First-principles data

Q: What does GGA-PBEsol give for TiV2 in Fd-3m (+1.5% uniaxial strain along [111])?
A: The volume per atom is 14.4 A^3/atom.

Task: estimate the PW91 result for orthorhombic Ta-Al compound Ta3Al5 in Pmmm, orthorhombic.
Answer: volume per atom 16.4 A^3/atom

Task: estimate the PET-OMat-S (machine-learned potential) result for InAl4P3As2 in R3m (+2.4% biaxial strain in the (0001) plane).
Answer: volume per atom 23.8 A^3/atom

Task: estimate the MACE-MPA-0 (machine-learned potential) result for monoclinic InB3P2Sb2 in Pm, monoclinic.
Answer: volume per atom 18.4 A^3/atom

When Pt2Ga (Pmma) is measured, the volume is 14.67 Å³/atom (diffraction).
Q: What does PET-OMat-S (machine-learned potential) give for hexagonal Pt-Ga compound Pt2Ga in P-62m, hexagonal?
A: The volume per atom is 15.3 A^3/atom.

Task: estimate the DFT-LDA result for orthorhombic Sc2ZrAs2S2 in Pmmm, orthorhombic (under biaxial strain of +1.5% in the (010) plane).
Answer: volume per atom 20.7 A^3/atom

Q: What does GGA-PBEsol give for rhombohedral Fe-Ir-Sn compound FeIr3Sn4 in R3, rhombohedral (under biaxial strain of +2.4% in the (0001) plane) (remark: not the ground state)?
A: The volume per atom is 17.1 A^3/atom.

Q: What does DFT-LDA give for tetragonal Al2SbAs in P-4m2, tetragonal?
A: The volume per atom is 25.6 A^3/atom.

Q: What does Tersoff (force field) give for monoclinic Ge13Si3 in Cm, monoclinic (-1.5% strain applied along the [010] axis)?
A: The volume per atom is 21.9 A^3/atom.

Q: What does MACE-MPA-0 (machine-learned potential) give for Rb5AgTe3 in P-62m (at 1 GPa)?
A: The volume per atom is 45.4 A^3/atom.

In experiments on SnO (P4/nmm), the volume is 18.13 Å³/atom (296 K, diffraction).
Task: estimate the PBE+D3(BJ) result for SnO in Pmn21.
Answer: volume per atom 18.5 A^3/atom

Task: estimate the rev-vdW-DF2 result for trigonal Nb2SSe2Te in P3m1, trigonal.
Answer: volume per atom 22.5 A^3/atom

Q: What does MACE-MPA-0 (machine-learned potential) give for Li2H6SeSO10 in P1?
A: The volume per atom is 10.8 A^3/atom.

Q: What does GGA-PBEsol give for Ge3Sn3N8 in R-3m (+1% biaxial strain in the (11-20) plane)?
A: The volume per atom is 11.7 A^3/atom.

Q: What does GGA-PBEsol give for CuSn4 in Ccce (-1% uniaxial strain along [010])?
A: The volume per atom is 23.2 A^3/atom.

Task: estimate the GFN1-xTB (tight binding) result for Ti2CN in P3m1 (+1.2% uniaxial strain along [0001]).
Answer: volume per atom 9.6 A^3/atom

Q: What does PET-MAD-S 1.6 (machine-learned potential) give for B2NP in P-4m2 (Pm order with 67% unlike pairs)?
A: The volume per atom is 8.8 A^3/atom.

Q: What does rVV10 give for trigonal SnSi2C3 in P3m1, trigonal?
A: The volume per atom is 13.2 A^3/atom.

Task: estimate the GGA-PBE result for cubic Al4SbAs3 in P-43m, cubic (under biaxial strain of +0.75% in the (001) plane).
Answer: volume per atom 25.3 A^3/atom

Measurements on unstrained YN (Fm-3m) find a volume of 14.65 Å³/atom (diffraction).
Q: What does GGA-PBEsol give for rock salt YN in Fm-3m, cubic (-3% strain applied along the [110] axis)?
A: The volume per atom is 14.1 A^3/atom.

Task: estimate the SevenNet-0 (machine-learned potential) result for tetragonal BaRh2P2 (barium rhodium phosphide) in I4/mmm, tetragonal.
Answer: volume per atom 20.6 A^3/atom

Q: What does DFT-LDA give for Sc2InGaO6 in P-3m1?
A: The volume per atom is 11.8 A^3/atom.

Q: What does GGA-PBE give for monoclinic Sn2GeSi3N8 in C2, monoclinic (under biaxial strain of -0.8% in the (001) plane)?
A: The volume per atom is 11.6 A^3/atom.

Q: What does GGA-PBE give for orthorhombic Ta3RuCo2Si3 (tantalum ruthenium cobalt silicide) in Pmma, orthorhombic?
A: The volume per atom is 14.1 A^3/atom.